{"formula": "orthorhombic CuBa", "sg": "No. 63", "case": "(010) slab", "xc": "r2SCAN+rVV10", "work function [eV]": 2.53, "measured": "CuBa (P63/mmc): work function = 2.5 eV"}
{"formula": "triclinic CsH3Se2O6", "sg": "No. 1", "xc": "r2SCAN+rVV10", "density [g/cm³]": 3.97, "energy above competing phases [meV/atom]": -20, "cohesive energy [eV/atom]": 3.67}
{"formula": "CdIn4P4Se", "sg": "I-4", "case": "(312) surface", "xc": "r2SCAN+rVV10", "surface energy [J/m2]": 0.76}
{"formula": "Al2MgO4 spinel", "sg": "No. 227", "xc": "r2SCAN", "lattice thermal conductivity in its best direction at 300 K by the Boltzmann equation in r2SCAN [W/(m K)]": 35.83, "rise in the lattice thermal conductivity in r2SCAN at 300 K with one isotope of each element [%]": 1.25}